Formula; Space group; Functional; Remark; Log moment slope with log volume; Hydrostatic bulk modulus [GPa]; measured
SrTi3(BO3)4; C2; r²SCAN+U; -; 0.18; 144; -
MnTi4Te8; C2/m; r²SCAN+rVV10; -; 1.51; 38.5; -
Ce2Pt2Cd; P4/mbm; r2SCAN; -; 1.42; 82.8; -
ZrFeIr; Imma; r2SCAN; -; 0.96; 197; -
Nb2MoTe2Se4; R3m; r²SCAN+rVV10; -; 0.72; 35.6; -
NdRh3B; Pm-3m; r2SCAN; 4f moments left out; 4.71; 185; -
Zr4NbZn5; P4/mmm; r2SCAN; -; 2.33; 120; -
LaNiO3; Pnma; r²SCAN+U; -; 1.39; 165; LaNiO3 (R-3c): bulk modulus = 188 GPa (powder, room-temperature measurement)
Sr2BiNiO6; P2_1/c; r²SCAN+U; -; 1.47; 121; -
La4FeO8; Cmmm; r²SCAN+U; -; 0.12; 134; -
V3Al; P4/mmm; r2SCAN; -; 2.29; 138; -
AgMnV2O7; C2; r²SCAN+U; -; 0.22; 76.0; -